SrAg4Sb2 in R-3m | OFR2 | volume 23 Å³/atom; vs experiment: volume 23.19 Å³/atom (295 K, diffraction)
CdAl2S4 in I4/m | r2SCAN | highest zone-centre vibration of the computed cell 496.2 cm⁻¹
MgAs2O6 in P-31m | r2SCAN | mean electron effective mass 0.38 m_e
Cd2Sn2AsBiSb2 in C2 | PBEsol | lowest optical phonon at the zone centre (negative if imaginary) 25.64 cm⁻¹
Sr2MnSnO6 in I4/m | PBEsol | lowest optical phonon at the zone centre (negative if imaginary) 23.45 cm⁻¹
ordered In0.2Ga0.8As0.4Sb0.6 in Imm2, +2% biaxial strain in the (001) plane | LDA | volume 27 Å³/atom
C15 ZrCo2, -0.8% uniaxial strain along [001] | LDA | volume 13 Å³/atom; vs experiment: unstrained ZrCo2 (Fd-3m): volume 13.89 Å³/atom (diffraction)
AgZnIn2 in Amm2 | r2SCAN | density of states within about 0.2 eV of the Fermi level 0.302 states/eV per atom | mean Fermi velocity 12.26 10⁵ m/s | Drude plasma energy (mean over directions) 8.264 eV | resistivity times mean free path, ρλ (mean over directions) 9.963 10⁻¹⁶ Ω m²
CuAgCdSiS2Te2 in C2 | HSE06 | density 5.201 g/cm³ | mean distance to the nearest neighbour 2.387 Å | lattice constant a 8.271 Å | lattice constant b 11.43 Å | lattice constant c 5.867 Å | β of the conventional cell 133.4 °
Sc2O2ClBr in P4mm | SOGGA | elastic constant C33 12.97 GPa | elastic constant C44 6.39 GPa | Poisson's ratio (Hill average) 0.222
ordered SnPtS3Te0.5Se0.5 in Cm | HSE06+D3(BJ) | bulk modulus 50 GPa
La2SH4 in R-3m | TM | volume 14 Å³/atom
Cs2K2ZnAs2 in R-3m | PBEsol | bulk modulus 14 GPa
CaCo3B in Pm-3m | r²SCAN+rVV10 | calculated band gap 0.0 eV
ordered Mg0.25Zn0.75Se0.75Te0.25 in Pmm2 | PBEsol (remark: without LO-TO splitting) | highest zone-center phonon frequency 314 cm-1
ordered Zr0.25Ti0.75Si in Cm, +2% uniaxial strain along [100] | SG4 | calculated band gap 0.0 eV
ordered SnS0.5Se1.25Te0.25 in P3m1 | rVV10 (remark: without LO-TO splitting) | highest zone-center phonon frequency 278 cm-1
Cu3VS3Se in R3m | PET-MAD-S 1.6 (machine-learned potential) | formation energy -0.7 eV/atom
MnFe2Ni3 in P4/mmm | r2SCAN | formation energy -0.1 eV/atom
Ti2Cu4Ni2B in I4/mmm | r2SCAN | formation energy 0.0 eV/atom
ordered LuSBr0.5I0.5 in Pmm2 | r²SCAN+D3(BJ) | hole mass (harmonic mean over directions) 0.531 m_e
AlSe in C2/m | rev-vdW-DF2 (remark: doubtful: two programs disagree under rev-vdW-DF2) | volume 26 Å³/atom
HfNb in P21/m | PET-OMat-S (machine-learned potential) | shear modulus (Hill average) 28.08 GPa | Young's modulus (Hill average) 77.99 GPa | Poisson's ratio (Hill average) 0.389 | longitudinal speed of sound in a polycrystal 3.720 km/s | transverse speed of sound in a polycrystal 1.588 km/s | elastic Debye temperature 196.1 K
ordered KCsS0.5Se0.5 in P4mm | PBEsol | median energy of the optical transitions 5.005 eV